First-principles data

α′-Ag3In (P = 10 GPa) was studied in SCAN (remark: doubtful), where its density of states within about 0.2 eV of the Fermi energy equals 0.255 states/eV per atom. layered hexagonal scandium mononitride was studied in GGA-PBE, where its bulk modulus equals 161 GPa. When ScN (Fm-3m) is measured, the bulk modulus is 221 GPa (powder, synchrotron XRD in a diamond anvil cell to 53.9 GPa). Within DFT-LDA, Sc2AlN3 (space group Immm) is found to have a harmonic mean of the directional hole effective masses of 0.394 mₑ. Hf2P (space group P-62m) ((0001) biaxial strain, ε = -1.5%) was studied in MS2, where its density of states within about 0.2 eV of the Fermi energy equals 0.525 states/eV per atom. Li8BaSrB4O12 (space group Cmmm) was studied in GGA-PBEsol, where its harmonic mean of the directional hole effective masses equals 2.334 mₑ. Within GGA-PBEsol, HfMo2N3 (space group C2/m) is found to have an E_form of -0.89 eV per atom. GaAl2As3 (space group P3m1) ((0001) biaxial strain, ε = +2.4%) was studied in GGA-PBEsol, where its lattice parameter a equals 4.119 angstrom, its cell length c equals 9.724 angstrom, its crystallographic density D_x equals 4.050 g/cm3, its mean distance to the closest neighbouring atom equals 2.466 angstrom, its shortest center-to-vertex distance in the Al coordination polyhedron equals 2.461 angstrom and its longest center-to-vertex distance in the Al coordination polyhedron equals 2.500 angstrom. BaAl2ZrO6 (space group R32) was studied in HSE, where its theoretical smallest valence-to-conduction band gap at the same k-point equals 4.628 eV. Al2PAs (space group R3m) ((0001) biaxial strain, ε = +3%) was studied in GGA-PBEsol (remark: without LO-TO splitting), where its top zone-centre optical mode equals 408 cm-1. Within r²SCAN, cubic BaVO3 (remark: doubtful) is found to have a V/N of 12.2 Å^3/atom. Within HSE03, layered LiNiO2 (space group R-3m) is found to have a maximum site-projected spin moment of 1.133 μ_B. Within GGA-PBE, rock-salt BaO (space group Fm-3m) is found to have a V/N of 21.6 Å^3/atom. Within SevenNet-0 (machine-learned potential), stannite copper cadmium tin selenide is found to have a V/N of 25.4 Å^3/atom. Experiment gives Cu2CdSnSe4 (I-42m) a volume of 24.26 Å³/atom (diffraction). MoIn4 (space group Immm) was studied in RPBE, where its density of states within about 0.2 eV of the Fermi energy equals 0.499 states/eV per atom, its spin polarisation near the Fermi level equals -4.22 % and its maximum site-projected spin moment equals 1.144 μ_B. Within DFT-LDA, In3AlSb2As2 (space group C2) is found to have a V/N of 29.3 Å^3/atom. Within r²SCAN, SrAgCrF6 (space group P-31c) is found to have a total magnetic moment per atom of 0.33 μB per atom. AlBSb2 (space group R3m) was studied in GGA-PBE, where its theoretical E_gap equals 0.00 eV. Within GGA-PBE, cubic cesium silver antimony chloride is found to have a CBM effective mass of 0.36 mₑ. SnSi7 (space group P3m1) (uniaxial strain ∥ [0001]: +2.4%) was studied in r²SCAN, where its V/N equals 22.1 Å^3/atom. HfGeSi4N8 (space group R3m) was studied in HSE06@PBE, where its theoretical E_gap equals 2.73 eV. Within PET-OMat-S (machine-learned potential), Sn2Ge2SeTe3 (space group Cm) (uniaxial strain ∥ [001]: +0.8%) is found to have an energy relative to the unstrained structure of 0.153 meV per atom and a uniaxial stress (+ tensile, − compressive) of 0.209 GPa. Ta4Pb4C5Ge3 (space group P3m1) was studied in rev-vdW-DF2, where its V/N equals 19.8 Å^3/atom. Within mBJ, Ca2TiSiO6 (space group P4/mmm) (P4/mmm ordering, 67% unlike pairs) is found to have a theoretical E_gap of 3.16 eV. Within SCAN, γ-cuprous iodide (space group F-43m) (P = 2 GPa) is found to have a V/N of 26.2 Å^3/atom. When CuI (F-43m) at ambient pressure is measured, the volume is 29.08 Å³/atom (diffraction). Within MACE-MPA-0 (machine-learned potential), WCr3O8 (space group Cmmm) is found to have a min. optical phonon freq. at Γ (imag. as negative) of 116.6 cm-1. ScBi2AlO6 (space group Imm2) was studied in GGA-PBE, where its E_form equals -2.11 eV per atom. Within SevenNet-l3i5 (machine-learned potential), Ti3NbN4 (space group P4/mmm) (+1.2% uniaxial strain along [110]) is found to have an energy relative to the unstrained structure of 1.803 meV per atom and a uniaxial stress (+ tensile, − compressive) of 4.707 GPa. Within rev-vdW-DF2, LiTiO2 (space group R-3m) (on the lattice of LiAlO2) is found to have a density of states within about 0.2 eV of the Fermi energy of 0.355 states/eV per atom and an average electron speed at the Fermi level of 4.255 10⁵ m/s. Ta2Ru3Co3 (space group Pmmm) (under +6.75% shear between [010] and [100]) was studied in GGA-PBE, where its mean distance to the closest neighbouring atom equals 2.582 angstrom, its shortest center-to-vertex distance in the Co coordination polyhedron equals 2.582 angstrom and its longest center-to-vertex distance in the Co coordination polyhedron equals 2.763 angstrom. HfTiRuN3 (space group P3m1) was studied in GGA-PBEsol, where its density of states within about 0.2 eV of the Fermi energy equals 0.403 states/eV per atom. Within GGA-PBE, D022-TiGa3 (uniaxial strain ∥ [110]: -1%) is found to have an avg. transverse strain ε_T of 0.138 %. Within GGA-PBE, Co4Ag3Al7 (space group P3m1) is found to have a density of states within about 0.4 eV of the Fermi energy of 0.628 states/eV per atom, a spin polarisation near the Fermi level of -33.98 % and a maximum site-projected spin moment of 1.250 μ_B.